Simulation summary

SevenNet-l3i5 (machine-learned potential) gives monoclinic W$_{2}$MoGeSi$_{5}$ (Cm) (under uniaxial strain of -1% in the [010] direction) a strain-induced change in total energy of 1.314 meV per atom and a σ (uniaxial, tension positive) of -3.014 GPa.
PET-OMat-S (machine-learned potential) predicts that orthorhombic intermetallic LuRhCo (Imma) (under biaxial strain of +3% in the (001) plane, other dimensions fixed) has a strain-induced change in total energy of 24.58 meV per atom and an average in-plane normal stress (+ tensile, − compressive) of 7.725 GPa.
r2SCAN gives VMoN2 (P-6m2) a volume per atom of 9.3 A^3/atom.
PBEsol gives rhombohedral In$_{2}$GaAlO$_{6}$ (indium gallium aluminum oxide) (R3) (sheared by +3% between the [11-20] and [1-100] axes) a strain-induced change in total energy of 2.769 meV per atom and a shear component of the stress tensor of 2.717 GPa.
PBE predicts that monoclinic Sc$_{4}$GaN$_{5}$ (scandium gallium nitride) (C2/m) (ε$_{biax}$ = +2% in the (100) plane) has a volume per atom of 11.5 A^3/atom.
LDA predicts that trigonal CdMnTe$_{2}$ (cadmium manganese telluride) (P-3m1) (under uniaxial strain of -2% in the [0001] direction) has an avg. Fermi velocity v$_{F}$ of 3.581 10⁵ m/s, a spin polarization near the Fermi level of -9.49 %, a largest atomic spin magnetic moment of 3.780 Bohr magnetons, a strain-induced change in total energy of 1.039 meV per atom and a σ (uniaxial, tension positive) of -0.546 GPa.
GFN1-xTB (tight binding) predicts that trigonal CSi$_{3}$ (P3m1) (under uniaxial strain of -0.5% in the [0001] direction) has a softest optical mode frequency at q = 0 (negative if unstable) of 124.4 cm^-1.
GFN1-xTB (tight binding) gives monoclinic Ge$_{3}$Si$_{13}$ (Pm) (ε$_{biax}$ = -0.75% in the (001) plane) (remark: doubtful: the gap is so narrow that the bands may be inverted) an effective mass of electrons of 0.39 m_e.
HSE06@PBE predicts that wurtzite beryllium telluride (under uniaxial strain of -0.75% in the [11-20] direction) has a computed band gap of 2.76 eV. Experiment gives unstrained BeTe (zincblende, F-43m) a band gap of 2.7 eV.
r²SCAN+rVV10 predicts that monoclinic MoReSe$_{4}$ (molybdenum rhenium selenide) (P2$_{1}$/m) (remark: doubtful: it includes the strain energy of another functional's geometry) has a formation energy from the elements of -0.48 eV per atom.
GW (G0W0 from PBE) gives tetragonal AlBAs$_{2}$ (P-4m2) a computed minimum direct band gap of 1.379 eV.
vdW-DF-cx predicts that trigonal HfZrSiO$_{6}$ (P3m1) has a computed band gap of 2.38 eV.
MACE-MPA-0 (machine-learned potential) predicts that tetragonal intermetallic Pt$_{2}$CuAl (P4/mmm) (under uniaxial strain of +2.4% in the [001] direction) (remark: without LO-TO splitting) has an ω$_{max}$(Γ) of 237 cm^-1.
PBE gives monoclinic Ge$_{6}$SSe$_{2}$Te$_{3}$ (C2) (ε$_{biax}$ = -1% in the (001) plane) a first-shell Ge bond distance (max.) of 3.098 angstrom and a strain perpendicular to the (001) plane of 0.712 %.
PBE gives rhombohedral ScInN$_{2}$ (scandium indium nitride) (R-3m) a hole effective mass (harmonic mean over directions) of 0.418 m_e, a Voigt–Reuss–Hill shear modulus of 100.1 GPa, a modulus of elasticity (Hill average) of 253.3 GPa, an elastic modulus C$_{11}$ of 358.0 GPa and an elastic modulus C$_{12}$ of 104.1 GPa.
BLYP gives orthorhombic InGaS$_{2}$ (indium gallium sulfide) (I222) a computed minimum direct band gap of 0.374 eV.
PBE gives trigonal ScGaP$_{2}$ (scandium gallium phosphide) (P3m1) (P = 6 GPa) a volume per atom of 21.9 A^3/atom.
PBEsol gives rutile titanium(IV) oxide (P4$_{2}$/mnm) (ε$_{biax}$ = +0.5% in the (001) plane) a volume per atom of 10.4 A^3/atom. Experimentally, unstrained TiO2 (P42/mnm) has a volume of 10.39 Å³/atom (diffraction).
PBEsol gives orthorhombic Pb$_{2}$HgSe$_{3}$ (lead mercury selenide) (Immm) (remark: doubtful: it includes the strain energy of another functional's geometry) a formation energy from the elements of -0.35 eV per atom.
EAM (force field) gives monoclinic nickel monoaluminide (NiAl) (C2/m) (under biaxial strain of +2% in the (010) plane, other dimensions fixed) a strain-induced change in total energy of 11.57 meV per atom and an average in-plane normal stress (+ tensile, − compressive) of 7.272 GPa.
PBEsol gives trigonal Mg$_{2}$CdZn$_{3}$Se$_{6}$ (magnesium cadmium zinc selenide) (P3m1) (ε$_{biax}$ = -1% in the (11-20) plane) a hole effective mass (harmonic mean over directions) of 0.387 m_e, a strain-induced change in total energy of 1.463 meV per atom and an average in-plane normal stress (+ tensile, − compressive) of -0.874 GPa.
PBE gives YRu3SnSi (P-6m2) a softest optical mode frequency at q = 0 (negative if unstable) of -97.25 cm^-1.
SevenNet-l3i5+D3(BJ) (machine-learned potential) predicts that monoclinic HfTi$_{3}$O$_{8}$ (hafnium titanium oxide) (Cm) (under biaxial strain of +2.4% in the (010) plane, other dimensions fixed) has a strain-induced change in total energy of 17.03 meV per atom and an average in-plane normal stress (+ tensile, − compressive) of 8.430 GPa.
PBEsol gives monoclinic TaNbW$_{2}$As$_{8}$ (tantalum niobium tungsten arsenide) (Cm) (ε$_{biax}$ = -3% in the (100) plane) a computed band gap of 0.00 eV.